Calculated properties

PBE+D3(BJ) predicts that rocksalt AgBr (#225) (P = 4 GPa) has a V/N of 22.2 Å³ per atom. Measurements on AgBr (Fm-3m) at ambient pressure find a volume of 24.04 Å³/atom (diffraction). WC gives TiSiC₂ (#156) a V/N of 11.7 Å³ per atom. DFT (PBEsol) gives PbF₂ (#225) (P = 15 GPa) a V/N of 14.8 Å³ per atom. Experimentally, PbF2 (Fm-3m) at ambient pressure has a volume of 17.38 Å³/atom (diffraction). DFT (PBE) gives MoB (P-6m2) a V/N of 11.4 Å³ per atom. Measurements on MoB (I41/amd) find a volume of 10.23 Å³/atom (diffraction). r2SCAN+rVV10 predicts that CuAu-ordered GaAlN₂ (+1% equibiaxial strain in (001)) has a V/N of 11.0 Å³ per atom. DFT (PBEsol) gives NaAlSi (#129) (P = 4 GPa) a V/N of 18.9 Å³ per atom. In the lab, NaAlSi (P4/nmm) at ambient pressure shows a volume of 21.03 Å³/atom (diffraction). DFT (PBEsol) gives α-quartz SiO₂ (#152) a V/N of 12.9 Å³ per atom. When it is measured, the volume is 12.56 Å³/atom (diffraction). r2SCAN meta-GGA gives hcp Cd (-0.8% uniaxial deformation along [0001]) a V/N of 21.9 Å³ per atom. Experiment gives unstrained Cd (P63/mmc) a volume of 21.59 Å³/atom (diffraction).